Simulation summary

niobium hafnium molybdenum carbide (NbHf<sub>2</sub>MoC<sub>4</sub>) in Cmm2
functional: MACE-MPA-0 (machine-learned potential)
volume: 12.0 A^3/atom

cadmium zinc fluoride (Cd<sub>2</sub>ZnF<sub>6</sub>) in Immm, at 12 GPa
functional: DFT (LDA)
volume: 10.9 A^3/atom

Cd2SnGeAs4 in I-4
functional: WC
volume: 27.0 A^3/atom

indium gallium arsenide (InGa<sub>2</sub>As<sub>3</sub>) in I-4m2, +1.2% biaxial strain in the (001) plane
functional: PBE+D3(BJ)
remark: without LO-TO splitting
highest optical phonon frequency at Γ: 247 cm-1

Cu<sub>6</sub>SbAsSe<sub>8</sub> in Amm2
functional: optB88-vdW
electronic DOS in a window of about ±0.4 eV centered on the Fermi energy: 0.494 states/eV per atom

In8P3As5 in P2
functional: MACE-MPA-0+D3(BJ) (machine-learned potential)
θ<sub>D</sub> from the mean sound velocity: 234.9 K

trigonal barium silicide, at 1 GPa
functional: DFT-PBEsol
volume strain ε<sub>V</sub>: -1.752 %

BiTeCl (bismuth telluride chloride) in P6<sub>3</sub>mc, +1.6% biaxial strain in the (0001) plane
functional: PBE0
calculated energy band gap: 2.21 eV
experiment: BiTeCl (P63mc): band gap 0.77 eV (an absorption edge that doping may raise slightly, at 5 K, by infrared transmission, on thin flakes)

epsilon-iron monosilicide, +2.4% uniaxial strain along [001], other dimensions held
functional: CHGNet 0.3.0 (machine-learned potential)
lowest q = 0 optical phonon frequency ν<sub>opt</sub> (minus sign if imaginary): 67.07 cm-1

Ru3Si2 in P-6m2
functional: LAK
volume: 15.0 A^3/atom

IrPtGeSi in Pm
functional: DFT-PBE
shortest bond length from Si to its first coordination sphere: 2.401 angstrom
longest center-to-vertex distance in the Si coordination polyhedron: 2.915 angstrom

ZrSiC<sub>2</sub> in P3m1, +2% uniaxial strain along [1-100]
functional: DFT-r2SCAN
calculated lowest direct band-gap energy E<sub>dir</sub>: 1.029 eV

Ru-Co compound RuCo<sub>7</sub> in Amm2, +2% uniaxial strain along [010]
functional: DFT-PBE
volume: 11.4 A^3/atom

Cr<sub>4</sub>CN<sub>3</sub> in Cmmm
functional: DFT-PBEsol
volume: 8.3 A^3/atom

Sr2TiHfO6 in P4/mmm
functional: DFT-r2SCAN
remark: doubtful: it includes the strain energy of another functional's geometry
ΔE<sub>f</sub>: -3.58 eV per atom

barium tin zirconium oxide (Ba<sub>2</sub>SnZrO<sub>6</sub>) in P4/mmm
functional: DFT-PBE
electron effective mass m*: 0.31 m_e